DFT results

trigonal Ni₂Li (space group P3̄m1); DFT-r2SCAN (remark: doubtful); net spin moment: 0.39 μB/atom
Bi2Se2IBr (space group Pm), +2.4% uniaxial strain along [001]; DFT (LDA) (remark: without LO-TO splitting); ω_max(Γ): 178 cm^-1
rhombohedral LaBN₂ (space group R3̄m), -0.75% biaxial strain in the (10-10) plane; DFT-r2SCAN; energy difference ΔE with respect to the unstrained lattice: 1.300 meV per atom; avg. in-plane stress (+ = tension): -1.468 GPa
kesterite Cu₂ZnGeS₄, -3% biaxial strain in the (110) plane; DFT-HSE06; calculated Eg: 2.08 eV [experiment: unstrained Cu2ZnGeS4 (I-4): band gap = 2.11 eV (10 K, optical transmission)]
orthorhombic Al₅AsSb₄ (space group Imm2), on the lattice of Ga5AsSb4; DFT (LDA); calculated lowest direct bandgap: 0.896 eV
cubic ZnO (space group F4̄3m), -1.6% uniaxial strain along [110]; CHGNet 0.3.0 (machine-learned potential); lowest zone-centre optic mode frequency (negative when imaginary): 333.0 cm^-1
tetragonal Ca₂TiO₄ (space group I4/mmm); DFT-PBEsol (remark: without LO-TO splitting); ω_max(Γ): 623 cm^-1
Au2HPS4 (space group P1); WC; calculated Eg: 1.69 eV